DFT results

crystal; symmetry; system; measured; functional; remark; result
HgMgTe₂; R3m, No. 160; (101̄4) surface; -; DFT-r2SCAN; -; γ_surf 0.31 J/m^2
Al₅Mn₂; P6₃/mmc, No. 194; (0001) surface; -; DFT-r2SCAN; -; γ_surf 1.62 J/m^2
VY₃O₆; R3̄, No. 148; -; -; DFT-HSE06; the magnetic order is undecided; "largest site-resolved magnetic moment 1.59 Bohr magnetons; Js 0.17 T; energy gain of the FM state over the most stable alternative spin configuration 0.0 meV per magnetic atom"
dicobalt germanide; P3̄m1, No. 164; -; -; DFT-r2SCAN; -; cell volume per atom 11.5 Å³ per atom
pentafluorophosphorane; P6₃/mmc, No. 194; -; -; rev-vdW-DF2; -; cell volume per atom 13.7 Å³ per atom
B2 ScPt; Pm-3m; -; volume 17.45 Å³/atom (diffraction); DFT-r2SCAN; -; cell volume per atom 17.7 Å³ per atom
Sc2CuSi2; C2/m; -; -; DFT-r2SCAN; -; bulk modulus B0 115 GPa
LiMgVO4; Cmcm; -; band gap 3.43 eV (powder, UV-Vis diffuse reflectance); DFT-HSE06; -; calculated VBM–CBM gap 5.06 eV
V₅Se₈; C2/m, No. 12; -; -; DFT-r2SCAN; -; "density ρ 5.59 g/cm3; E_hull (compound itself excluded from the hull) -16 meV/atom; E_coh per atom 4.33 eV/atom; DOS at EF 0.06 per eV per atom"
SnPbCa₂Te₄; P4/mmm, No. 123; -; -; HSE06, of the electrons alone, at long wavelengths; -; "n 3.977; refractive index anisotropy (Δn) 0.201"
strontium thioaluminate; Cccm, No. 66; -; -; DFT-r2SCAN; -; formation energy from the elements -1.69 eV/atom
spinel Cu2GeO4; I41/amd; -; -; DFT-r2SCAN; -; formation energy from the elements -1.18 eV/atom
cryolite-type ScNa₃Cl₆; -; -; -; r2SCAN+rVV10; -; net magnetization 0.00 μB per atom
pyrochlore V₂Y₂O₇; -; -; -; DFT-r2SCAN; -; bulk modulus B0 211 GPa
LaBaF₅; P2₁/m, No. 11; -; -; r2SCAN+rVV10; -; net magnetization 0.00 μB per atom
TaTiSb; I4/mmm, No. 139; -; -; DFT-r2SCAN; -; formation energy from the elements -0.39 eV/atom
Ag₂TeS₃; Cc, No. 9; -; -; DFT-r2SCAN; -; bulk modulus B0 29 GPa
GaZr₂N; P6₃/mmc, No. 194; -; -; DFT-r2SCAN; -; net magnetization 0.00 μB per atom
MnRbF₄; P2₁/c, No. 14; -; -; r2SCAN+U; -; "density ρ 3.90 g/cm3; E_hull (compound itself excluded from the hull) -23 meV/atom"
Y12Ni6Pb; Im-3; (301) surface; -; DFT-r2SCAN; -; γ_surf 1.26 J/m^2
Ga₄Co₃Mn; I4/mmm, No. 139; -; -; DFT-r2SCAN; -; "density ρ 8.61 g/cm3; E_hull (compound itself excluded from the hull) 97 meV/atom; E_coh per atom 3.70 eV/atom; DOS at EF 0.34 per eV per atom"
Cu₉Mn₃La₂As₇; P6̄, No. 174; -; -; DFT-r2SCAN; -; "density ρ 6.98 g/cm3; E_hull (compound itself excluded from the hull) 93 meV/atom; E_coh per atom 3.88 eV/atom"
CoLa₈BaSi₆O₂₆; P3, No. 143; -; -; DFT-r2SCAN; -; cell volume per atom 13.8 Å³ per atom
RuYCaH₆; F4̄3m, No. 216; -; -; DFT-r2SCAN; -; cell volume per atom 10.1 Å³ per atom